| compound | symmetry | case | theory | remark | result | expt. |
|---|---|---|---|---|---|---|
| HfTi3Si4 | Pm | +2% biaxial strain in the (001) plane | PW91 | - | calculated E_gap 0.00 eV | - |
| Ba2CoVO6 | P-3m1 | - | r2SCAN | - | calculated gap between occupied and unoccupied bands at the sampled k-points (may overestimate the band gap, reported as 0 below 0.1 eV) 1.66 eV | - |
| BiScO3 | R3c | - | PBEsol | - | volume 13.5 A^3/atom | BiScO3 (C2): volume 13.73 Å³/atom (diffraction) |
| Co15Al4 | P4/mmm | - | MEAM (force field) | - | arithmetic mean of the Voigt and Reuss shear moduli 93.14 GPa; Young's modulus E in the Hill approximation 239.2 GPa; elastic tensor component C11 286.3 GPa; elastic tensor component C12 152.2 GPa; elastic tensor component C13 136.6 GPa; elastic tensor component C33 246.1 GPa | - |
| RbLaZr2O6 | P4/mmm | - | RPBE | - | formation energy per atom -3.20 eV per atom | - |
| RuCuAl4 | P2_1/m | - | PBE | - | electronic density of states near the Fermi level (within about 0.4 eV) 0.407 states/eV per atom | - |
| ZrTiSi2 | Pmmm | - | LDA | - | lattice parameter a 3.720 Å; length of lattice vector b 3.840 Å; unit-cell edge length c 4.324 Å; mass per unit volume 5.250 g/cm^3; average nearest-neighbour interatomic distance 2.673 Å | - |
| Sr4RhSbO8 | C2/m | +2.25% axial strain in the [010] direction | PBEsol | - | distance from Sb to its farthest first-shell neighbor 2.046 Å; avg. transverse strain εT -0.445 % | - |
| WMo2S6 | P3m1 | - | GFN1-xTB (tight binding) | doubtful: it relaxed to a cell whose proportions differ from the given one's by over 8% | electron effective mass 0.84 m₀ | - |
| KBaI3 | R-3 | - | PET-OMat-S+D3(BJ) (machine-learned potential) | - | frequency of the lowest Γ-point optical mode (negative values denote imaginary frequencies) 23.17 1/cm | - |
| LiCuIn2Se4 | I-4 | - | HSE06 | - | calculated E_gap 1.40 eV | LiCuIn2Se4 (alloy, I-42d): band gap 1.5 eV |
| BaFe2S4 | I4/m | -1.5% axial strain in the [001] direction | AM05 | doubtful: the average over energy may be far from the value at the Fermi level itself, and can even change the other way | electronic density of states near the Fermi level (within about 0.2 eV) 0.677 states/eV per atom | - |